DFT results

According to r²SCAN, a (112) slab of PdHf$_{2}$H$_{2}$ (I4/mmm) has a WF of 3.3 eV.
At the HSE level, BaAg4S3 (R-3c) shows a calculated band gap E$_{g}$ of 2.1 eV.
According to r2SCAN+rVV10, TlGaTe2 (I4/mcm) has a mean atomic volume of 31 Å^3/atom. Experiment gives TlGaTe2 (I4/mcm) a volume of 30.48 Å³/atom (diffraction).
According to r²SCAN, Ag$_{4}$Pt$_{17}$Ge$_{3}$ (P$\bar{1}$) has a mean atomic volume of 16 Å^3/atom.
At the r2SCAN+rVV10 level, Nb$_{2}$SeS$_{3}$ (Pm) shows an E$_{exf}$ of 22.0 meV Å⁻².
At the B3LYP-D3(BJ) level, methylbis(methylsulfanyl)borane (350 °C) shows a reaction energy E$_{rxn}$ on the oxide substrate of -0.56 eV.
At the r²SCAN level, LaTeI (P2$_{1}$/c) shows a formation enthalpy of -1.8 eV per atom.
According to r²SCAN, CaAl2O4 (P21/m) has a calculated minimum direct band gap of 5.88 eV.